Measurements on MgZnO2 (alloy, P63mc) find a band gap of 4.5 eV (film). At the PBE0@PBE level, MgZnO2 [Cm] shows a theoretical direct band gap of 4.572 eV.